Computed values

Task: estimate the DFT-PBEsol result for rhombohedral B$_{2}$CS (R3m) (biaxially strained by +2.4% in the (11$\bar{2}$0) plane).
Answer: computed energy band gap 0.74 eV

Q: What does DFT-PBEsol give for ScInN2 (C2/m) (+3% biaxial strain in the (001) plane)?
A: The maximum first-shell bond length around indium is 2.407 angstrom and the lattice strain Δd/d$_{0}$ of the (001) planes is -2.333 %.

Task: estimate the DFT-PBEsol result for hexagonal Al$_{5}$Co$_{2}$ (P6$_{3}$/mmc) (+3% biaxial strain parallel to (0001), zero out-of-plane strain).
Answer: near-Fermi-level density of states (DOS, window half-width ≈ 0.4 eV) 0.323 states/eV per atom, strain energy per atom 23.70 meV per atom and average in-plane normal stress (+ tensile, − compressive) 8.847 GPa

Q: What does SevenNet-0 (machine-learned potential) give for monoclinic ordered Hf$_{0.25}$Ti$_{0.75}$O$_{2}$ (P2/m) (biaxially strained by -1% in the (001) plane)?
A: The strain energy per atom is 1.944 meV per atom and the average in-plane normal stress (+ tensile, − compressive) is -2.780 GPa.

Q: What does SevenNet-l3i5 (machine-learned potential) give for tetragonal BiTiSr$_{2}$Se$_{6}$ (P4/mmm) (remark: without LO-TO splitting)?
A: The top zone-centre optical mode is 233 1/cm.

Q: What does DFT-PBEsol give for HgInGaSe4 (Aem2) (at 2 GPa)?
A: The maximum first-shell bond length around selenium is 2.656 angstrom and the volume change is -4.915 %.

Q: What does MS2 give for tetragonal NbVO$_{4}$ (I$\bar{4}$m2) (without spin polarization)?
A: The computed energy band gap is 0.00 eV.

Task: estimate the DFT-PBEsol result for trigonal Pt$_{3}$Se$_{4}$Te$_{2}$ (P$\bar{3}$m1) (remark: doubtful: the k-mesh, or the interpolation on it, may be too coarse).
Answer: near-Fermi-level density of states (DOS, window half-width ≈ 0.2 eV) 0.303 states/eV per atom

Task: estimate the DFT-PBEsol result for tetragonal FeMnSr$_{2}$O$_{6}$ (P4/mmm).
Answer: V/N 11.0 Å³/atom

Q: What does DFT-PBE give for FeCoB2 (Pmc21)?
A: The magnetic moment per atom is 0.28 Bohr magnetons per atom.

Measurements on unstrained Li2Te (Fm-3m) find a volume of 22.93 Å³/atom (diffraction).
Q: What does PBEsol+D3(BJ) give for antifluorite lithium telluride (ε_[001] = +1.5%, uniaxial)?
A: The V/N is 21.4 Å³/atom.

Task: estimate the hybrid DFT (HSE06) result for monoclinic ordered Hf$_{0.25}$Zr$_{0.5}$Ti$_{0.25}$O$_{2}$ (Pm) (biaxially strained by -1.5% in the (010) plane).
Answer: computed energy band gap 4.65 eV

Experimentally, CuI (F-43m) has a volume of 27.74 Å³/atom (diffraction).
Task: estimate the GFN1-xTB (tight binding) result for γ-CuI (F-43m).
Answer: V/N 29.7 Å³/atom

Task: estimate the DFT-PBEsol result for orthorhombic Al$_{3}$P$_{2}$As (Imm2) (uniaxial strain ∥ [001]: -2.25%, transverse dimensions constant).
Answer: lowest optical-branch frequency at the BZ center (negative for an imaginary mode) 103.3 1/cm and mean high-frequency relative permittivity 8.678

Experiment gives unstrained GaS (2H beta layered hexagonal, P63/mmc) a band gap of 2.58 eV (300 K, optical absorption).
Q: What does PBE+D3(BJ) give for hexagonal gallium(II) sulfide (P$\bar{6}$m2) (lattice fixed to that of GaSe)?
A: The computed energy band gap is 0.84 eV.

Q: What does DFT-PBEsol give for trigonal SrGeTeS$_{6}$ (P$\bar{3}$1m) (remark: doubtful: it includes the strain energy of another functional's geometry)?
A: The E$_{form}$ is -0.36 eV/atom.

When unstrained Ag2O (Pn-3m) is measured, the band gap is 1.2 eV (approximate value).
Q: What does HSE03 give for cubic silver(I) oxide (ε_[110] = +0.8%, uniaxial)?
A: The computed energy band gap is 0.87 eV.

Task: estimate the CHGNet 0.3.0 (machine-learned potential) result for trigonal Ga$_{2}$BAs$_{3}$ (P3m1).
Answer: G$_{H}$ 15.57 GPa, Hill Young's modulus E$_{H}$ 43.84 GPa, C$_{11}$ 93.39 GPa, C$_{12}$ 66.03 GPa, C$_{13}$ 69.51 GPa and C$_{33}$ 124.0 GPa

Q: What does WC give for monoclinic ordered Hf$_{0.25}$Ti$_{0.75}$Si (Pm) (ε_[100] = -3%, uniaxial)?
A: The near-Fermi-level density of states (DOS, window half-width ≈ 0.2 eV) is 0.272 states/eV per atom.

Q: What does PET-OMAD-S (machine-learned potential) give for trigonal ordered Ge$_{0.75}$Si$_{0.25}$ (P3m1) (under +3.6% shear between [1$\bar{1}$00] and [0001])?
A: The lowest optical-branch frequency at the BZ center (negative for an imaginary mode) is 62.86 1/cm.

Q: What does DFT-PBEsol give for rhombohedral HfPbO$_{2}$ (R3m)?
A: The V/N is 18.1 Å³/atom.

Task: estimate the GFN1-xTB (tight binding) result for hexagonal ordered W$_{0.5}$Mo$_{0.5}$SSe (P$\bar{6}$m2).
Answer: m$_{h}$* (harmonic average over directions) 1.050 m0, G$_{H}$ 29.79 GPa, Hill Young's modulus E$_{H}$ 75.46 GPa, C$_{11}$ 166.6 GPa and C$_{12}$ 31.88 GPa

Experimentally, unstrained CuCl (F-43m) has an electron mass of 0.43 m_e (experimental value from a literature table).
Task: estimate the r²SCAN+D3(BJ) result for wurtzite CuCl (P63mc) (-0.8% uniaxial strain along [1-100]).
Answer: average electron effective mass 0.27 m0

Q: What does DFT (r2SCAN) give for trigonal AlInScN$_{3}$ (P$\bar{3}$m1) (P$\bar{3}$m1-ordered, unlike-pair fraction 17%)?
A: The V/N is 10.8 Å³/atom.